When CdMnTi2O6 (space group #148) (R-3 chemical order, 100% hetero-pairs) is calculated with DFT-PBE, the volume is 11.6 Å³ per atom.
We ran r2SCAN+D3(BJ) on TlIn2P3 (space group I-4m2) and found that its volume is 25.9 Å³ per atom.
When HgSiNBi (space group P3m1) is calculated with DFT-PBE, the formation energy is 0.48 eV per atom.
When TiWRuAg (space group #99) is calculated with PET-OMat-S (machine-learned potential), the lowest optical phonon at the zone centre (negative if imaginary) is 104.5 cm⁻¹.
When ilmenite-type zinc tin trioxide is calculated with PET-OMat-S (machine-learned potential), the volume is 11.9 Å³ per atom.
When FeCo3 (space group #187) is calculated with WC, the magnetic moment is 1.85 μB per atom.
When ordered Ta0.5Nb0.5P (space group #44) (Imm2 chemical order, 33% hetero-pairs) is calculated with DFT (r2SCAN), the formation energy is -1.06 eV per atom.
We ran DFT-PBEsol on a two-dimensional crystal of VWSe4 and found that its density of states within about 0.2 eV of the Fermi level is 0.551 states/eV per atom, its spin polarisation near the Fermi level is -8.17 % and its largest spin moment on one atom is 0.503 μB.
We ran MACE-MPA-0 (machine-learned potential) on SrHfCo2Ga10 (space group #47) and found that its shear modulus (Hill average) is 50.00 GPa and its Young's modulus (Hill average) is 124.5 GPa.
We ran DFT-PBEsol on Pb4SnSe5 (space group R-3m) (-1% biaxial strain in the (0001) plane) and found that its energy relative to the unstrained cell is 1.347 meV/atom and its mean in-plane stress, positive in tension is -0.755 GPa.
We ran DFT-PBEsol on BaHgF4 (space group #166) (P = 2 GPa) and found that its volume is 16.5 Å³ per atom.
When SnSi2O6 (space group #21) is calculated with GLLB-SC, the theoretical band gap is 6.40 eV.
We ran MACE-MPA-0 (machine-learned potential) on Ba2PbHf3O9 (space group #123) (remark: without LO-TO splitting) and found that its highest zone-center phonon is 737 cm⁻¹.
We ran CHGNet 0.3.0 (machine-learned potential) on LiInSe2 (space group Pna21) (-1% biaxial strain in the (010) plane) and found that its volume is 27.1 Å³ per atom.
We ran DFT-PBE on ditantalum pentoxide (space group #65) (P = 2.5 GPa) (remark: without LO-TO splitting) and found that its highest zone-center phonon is 856 cm⁻¹.
Measurements on BaSi (Cmcm) at ambient pressure find a volume of 30.97 Å³/atom (diffraction). When barium monosilicide (space group #63) (P = 1.5 GPa) is calculated with DFT-PBEsol, the volume is 29.2 Å³ per atom.